DFT results

We ran r2SCAN, from the optical spectrum on BaIn₄ (I4/mmm) and found that its Drude plasma frequency is 4.02 eV. We ran r2SCAN on SrSn4 (Cmcm) and found that its volume is 29.0 Å³/atom. When it is measured, the volume is 28.32 Å³/atom (293 K, diffraction). When Ti₂CSb₂ (P3̄m1) is calculated with r2SCAN+rVV10, the E_exfol is 26.4 meV/Å^2. When PdCdSb (F4̄3m) is calculated with r2SCAN, the hyperbolic bandwidth is 0.00 eV, the chroma √(a*² + b*²) is 17, the CIE 1976 lightness (L*) is 71, the colour coordinate a* is 5, the CIE 1976 colour parameter b* is -16 and the minimum principal-axis plasma energy ħω_p,min is 6.29 eV. When Cs₄MoO₅ (C2) is calculated with r2SCAN, the ρ is 5.00 g cm⁻³, the energy relative to competing phases is 12 meV atom⁻¹ and the crystal binding energy relative to isolated atoms is 4.23 eV atom⁻¹. We ran r2SCAN on Ni₄P₃S₅ (R3) and found that its α_sol (flat surface) is 53 %, its daylight transmittance at a film thickness of 200 nm is 0.0 %, its reflectance at 633 nm is 40 %, its −ε′/ε″ (633 nm) is 0.00 and its variation of reflectance R with polarisation at 633 nm is 7 points. When Ra2PdZrO6 (R-3m) is calculated with r2SCAN, the volume is 15.2 Å³/atom. We ran r2SCAN+rVV10 on LiMg₂SbTe (P3m1) (remark: without LO-TO splitting) and found that its highest Γ-point phonon frequency is 306 cm-1.